First-principles data

With PET-MAD, Reuss's bound at 300 K, on a structure that the potential relaxed and DFT didn't, we obtain for rock salt titanium mononitride a bulk modulus of 241 GPa. When TiN (Fm-3m) is measured, the bulk modulus is 318 GPa (rock-salt).
Calculations on LaFe4Sb12 in Im-3, No. 204 with optB86b-vdW yield a bulk modulus of 92 GPa. When LaFe4Sb12 (Im-3) is measured, the bulk modulus is 89 GPa (skutterudite, 298 K, 99% dense).
With r2SCAN, we obtain for half-Heusler hafnium nickel tin a bulk modulus of 138 GPa.
Calculations on gadolinium lithium fluoride in I4_1/a, No. 88 with B3LYP yield a bulk modulus of 79 GPa. As measured, it has a bulk modulus of 76 GPa (Birch-Murnaghan fit).
Calculations on monoclinic zinc tungstate with AM05, Reuss's bound, as under hydrostatic pressure yield a bulk modulus of 142 GPa. In the lab, it shows a bulk modulus of 145 GPa (wolframite, powder, high-pressure x-ray diffraction).
Calculations on cubic rubidium tetrahydroborate in F-43m, No. 216 with revPBE+D3 yield a bulk modulus of 12 GPa. Experimentally, RbBH4 (Fm-3m) has a bulk modulus of 14.5 GPa.
With PBE0, we obtain for beryllium in P6_3/mmc, No. 194 a bulk modulus of 125 GPa. Experimentally, Be (P63/mmc) has a bulk modulus of 114 GPa (hcp, single crystal, 300 K, single-crystal XRD under compression).
Calculations on dicalcium magnesium disilicate in P-42_1m, No. 113 with r2SCAN+rVV10 yield a bulk modulus of 100 GPa. Measurements on it find a bulk modulus of 93.5 GPa (powder, synchrotron X-ray diffraction).
Calculations on CsCl-type TmCd in Pm-3m with r2SCAN yield a bulk modulus of 67 GPa.
With vdW-DF3-opt2, Reuss's bound, as under hydrostatic pressure, we obtain for monoclinic sodium nickelate a bulk modulus of 116 GPa. Measurements on it find a bulk modulus of 119.6 GPa (monoclinic Jahn-Teller distorted layered, 290 K, high-pressure neutron powder diffraction).
With B3LYP, we obtain for L12 ZrRh3 a bulk modulus of 211 GPa.
With B3LYP, we obtain for siderite (ferrous carbonate) in R-3c, No. 167 a bulk modulus of 111 GPa. Measurements on FeCO3 (R-3c) find a bulk modulus of 123.7 GPa (siderite, adiabatic).
With B3LYP, we obtain for boron carbide in Cm, No. 8 a bulk modulus of 242 GPa. In the lab, B4C (rhombohedral, R-3m) shows a bulk modulus of 254 GPa (298 K).
Calculations on rock-salt RbBr in Fm-3m with revPBE yield a bulk modulus of 9 GPa. In the lab, it shows a bulk modulus of 13 GPa (rocksalt, 293 K).
Calculations on rhodium metal in Fm-3m, No. 225 with BEEF-vdW yield a bulk modulus of 236 GPa. Experiment gives Rh (Fm-3m) a bulk modulus of 271 GPa (fcc).
Calculations on nickel chromite in Fd-3m, No. 227 with optB88-vdW yield a bulk modulus of 186 GPa. As measured, NiCr2O4 (I41/amd) has a bulk modulus of 183 GPa (powder, 300 K, synchrotron XRD in helium-loaded diamond-anvil cell).